According to DFT-PBEsol, CaCu5-type YCu5 (fixed CaCu5 cell) has a DOS near EF (about ±0.2 eV) of 0.574 states/eV per atom.

At the PBE+D4 level, tetragonal ordered Mg1.5Cd1.5Sb2 [P-42m] (P = 6 GPa) shows an average volume per atom of 26.3 Å³/atom.

According to DFT-PBEsol, tetragonal In2AlN3 [I-4m2] has a density of 6.062 g cm⁻³, an average nearest-neighbor distance of 2.037 angstrom, a unit cell dimension a of 3.371 angstrom, a c-axis length of 14.40 angstrom and an average nearest-neighbor distance at the 4-coordinate In site of 2.144 angstrom.

At the DFT-r2SCAN level, monoclinic ordered Si2.5Ge0.5N4 [Cc] (ε_biax = +2% in the (001) plane) shows an average volume per atom of 11.0 Å³/atom.

Experimentally, SrHfO3 (Pnma) has a band gap of 6.1 eV (film, spectroscopic ellipsometry). According to GW (G0W0@PBE), cubic perovskite strontium hafnate has a calculated lowest direct bandgap of 5.858 eV.

When MgPd3 (I4/mmm) is measured, a = 3.923, c = 15.653 Å (powder X-ray diffraction). At the DFT-PBE level, alpha-MgPd3 [I4/mmm] shows a density of 9.135 g cm⁻³, an average nearest-neighbor distance of 2.795 angstrom, a unit cell dimension a of 3.967 angstrom, a c-axis length of 15.87 angstrom and an average nearest-neighbor distance at the 12-coordinate Mg site of 2.806 angstrom.

According to PET-MAD-S 1.6 (machine-learned potential), orthorhombic HfTaW2Si4 [Pmmm] has a frequency of the lowest Γ-point optical mode (negative values denote imaginary frequencies) of -127.5 cm^-1.

According to PET-OMat-S (machine-learned potential), tetragonal ordered Ga0.5In0.5Co3N [P4/mmm] has an average volume per atom of 10.9 Å³/atom.

According to PET-OMat-S (machine-learned potential), hexagonal Hf5Ge3 [P63/mcm] has an average volume per atom of 19.2 Å³/atom.

At the MACE-MPA-0 (machine-learned potential) level, trigonal Ta2HfNbCo6Al2 [P3m1] shows a bulk modulus of 183 GPa.

Measurements on NaCl (Fm-3m) find a formation enthalpy of -411 kJ/mol (298 K, thermochemical table). According to rSCAN, rock-salt sodium chloride has a formation energy of -2.08 eV atom⁻¹.

According to DFT-PBEsol, orthorhombic ordered Hf0.75Zr0.25N [Cmmm] (under biaxial strain of +1.5% in the (001) plane, other dimensions fixed) has a calculated bandgap energy of 0.00 eV.

According to DFT-r2SCAN, CoIrGeSi [Pmn21] has an average volume per atom of 13.6 Å³/atom.

At the DFT-PBE level, orthorhombic CrMnSe2 [Imm2] shows a density of 5.854 g cm⁻³, an average nearest-neighbor distance of 2.630 angstrom, a unit cell dimension a of 3.821 angstrom, a lattice parameter b of 11.88 angstrom, a c-axis length of 6.623 angstrom and an average nearest-neighbor distance at the 6-coordinate Se site of 2.661 angstrom.

At the DFT (LDA) level, a 2D form of YZrCl2 (remark: doubtful) shows a work function Φ of 5.12 eV.

According to DFT-PBE, Cu3Hg3P4 [P-43m] has a calculated bandgap energy of 0.00 eV.

According to r2SCAN+D3(BJ), rhombohedral Rb4CdAsP [R3m] has a CBM effective mass of 0.27 m_e.

According to DFT-PBEsol, rhombohedral Ti2CO [R-3m] has a DOS near EF (about ±0.2 eV) of 0.414 states/eV per atom.

According to DFT-PBEsol, trigonal ordered Mg0.25Cd0.25Zn0.5O [P3m1] (ε_biax = -1.5% in the (0001) plane) has a CBM effective mass of 0.14 m_e.

According to DFT (LDA), monoclinic BiSbSe3 [C2] (remark: doubtful) has a harmonic mean of the directional hole effective masses of 0.503 m_e.

At the DFT-r2SCAN level, Na2InAl [F-43m] (on the lattice of Na2InGa) shows a DOS near EF (about ±0.2 eV) of 0.113 states/eV per atom.

At the MACE-MPA-0 (machine-learned potential) level, tetragonal Fe4Co3Ni [P4/mmm] shows a formation energy of -0.02 eV atom⁻¹.

According to DFT-PBEsol, trigonal NbSiC2 [P3m1] has a unit cell dimension a of 3.196 angstrom, a c-axis length of 10.94 angstrom, a density of 4.977 g cm⁻³, an average nearest-neighbor distance of 1.962 angstrom, a shortest Nb–neighbor distance in the first coordination shell of 2.015 angstrom and a first-shell Nb bond distance (max.) of 2.169 angstrom.

According to DFT-PBEsol, orthorhombic ordered PtGe0.5Si0.5 [Pmma] (ε_biax = -1% in the (001) plane) has an average volume per atom of 14.8 Å³/atom.